Simulation summary

crystal & symmetry & system & functional & result & observed \\
\hline
trigonal ordered In$_{0.5}$Al$_{0.5}$Sb & P3m1, No. 156 & - & PET-OMat-S (machine-learned potential) & lowest optical phonon frequency at Γ (imaginary shown as negative) 37.03 1/cm & - \\
rhombohedral Sr$_2$Hg$_4$CdAl & R$\bar{3}$m, No. 166 & lattice fixed to that of Sr$_2$Hg$_4$CdIn & PBE & density of states within about 0.2 eV of the Fermi energy 0.468 states/eV per atom & - \\
tetragonal MgCdZn$_2$O$_4$ & P4mm, No. 99 & - & r²SCAN & crystal density 5.095 g/cm³; mean nearest-neighbour distance 2.031 Å; lattice parameter a 3.977 Å; c 6.831 Å; average distance from the Zn site to its 4 nearest neighbors 2.022 Å & - \\
AlSb & F-43m & -0.8% biaxial strain in the (001) plane & PBE0@PBE & theoretical band gap 2.3 eV & unstrained AlSb (F-43m): band gap 1.63 eV (300 K) \\
rhombohedral carborundum & R$\bar{3}$m, No. 166 & - & r²SCAN+rVV10 & density of states within about 0.2 eV of the Fermi energy 0.127 states/eV per atom & - \\
MoAl4 & Immm & at 2 GPa & PBEsol & total magnetic moment per atom 0.1 μB/atom & - \\
tetragonal ordered Ta$_{0.75}$Nb$_{0.25}$Ru & I4/mmm, No. 139 & under uniaxial strain of +2.4% in the [001] direction & PBE & density of states within about 0.2 eV of the Fermi energy 0.858 states/eV per atom; tension-positive uniaxial stress 4.876 GPa & - \\
trigonal ordered Ga$_{0.5}$Al$_{0.5}$N & P3m1, No. 156 & +1.2% isotropic strain within the (0001) plane & LDA & theoretical min. direct gap 2.609 eV & - \\
hexagonal WMoS$_2$Se$_2$ & P$\bar{6}$m2, No. 187 & - & rev-vdW-DF2 & theoretical band gap 0.5 eV & WMoS2Se2 (alloy, P63/mmc): optical gap 1.74 eV (nanostructure, UV-Vis absorbance) \\
orthorhombic Na$_2$ZnBr$_4$ & Pnma, No. 62 & - & PBEsol & theoretical band gap 3.7 eV & - \\
hexagonal close-packed elemental tin & - & under 1.5 GPa pressure & SevenNet-0 (machine-learned potential) & lowest optical phonon frequency at Γ (imaginary shown as negative) 33.08 1/cm & - \\
monoclinic PtNiAl$_2$ & P2$_1$, No. 4 & -1.6% isotropic strain within the (010) plane & MACE-MPA-0 (machine-learned potential) & E$_{strain}$ 6.432 meV per atom; average in-plane stress (tensile positive) -4.820 GPa & - \\